HSE06 run on strontium vanadium oxide SrV2O5 (Pmmn) finished: total magnetic moment per atom = 0.0 μ_B/atom
r2SCAN run on AlPS (Pnma) finished: B0 = 32 GPa
r2SCAN run on hafnium zirconium tungsten carbide Hf2Zr2WC5 (P6_3/mmc) finished: shear modulus G = 194 GPa, Young's modulus of elasticity = 469 GPa
r2SCAN+rVV10 run on Th13O14Te12 (P4/nmm) finished: shear modulus G = 51 GPa, Young's modulus of elasticity = 126 GPa
r2SCAN run on cesium uranium oxide CsUO3 (Pm-3m) finished: total magnetic moment per atom = 0.0 μ_B/atom
r2SCAN run on Nb2O5 (P41212) finished: ρ_calc = 4.51 g cm⁻³, decomposition energy ΔEd (compound minus competing phases) = 6 meV atom⁻¹, cohesive energy = 6.75 eV atom⁻¹ [observed: Nb2O5 (phase not stated): density 4.55 g/cm³, cohesive energy 6.85 eV per atom (atomization enthalpy at 298 K, from measured heats, thermochemical cycle)]
r2SCAN run on Ag2Te2Se(20-1) surface (R-3m) (remark: on (20−1), nearest to Se and Te) finished: r2SCAN E_act for surface dissociation of H2 (gas-phase initial state) = 0.64 eV, TS energy for H2 bond scission calculated with the r2SCAN meta-GGA = 0.64 eV
r2SCAN run on Nb-Au-Bi compound Nb6AuBi (Cmcm) finished: ρ_calc = 9.94 g cm⁻³, cohesive energy = 5.55 eV atom⁻¹, N(EF) = 0.758 per eV per atom
r2SCAN run on BaGe (P212121) finished: ρ_calc = 5.35 g cm⁻³, decomposition energy ΔEd (compound minus competing phases) = 50 meV atom⁻¹, cohesive energy = 3.63 eV atom⁻¹
r2SCAN run on MgCuGa2 (Cmcm), (021) surface finished: γ_surf = 1.0 J/m²
r2SCAN+rVV10 run on AgBiS2 (silver bismuth sulfide) (Fd-3m) finished: atomic volume = 22 Å3/atom [observed: AgBiS2 (P-3m1): volume 22.79 Å³/atom (diffraction)]
r2SCAN+rVV10 run on Sc4Cr5MoO24 (P1) finished: E_form = -2.4 eV atom⁻¹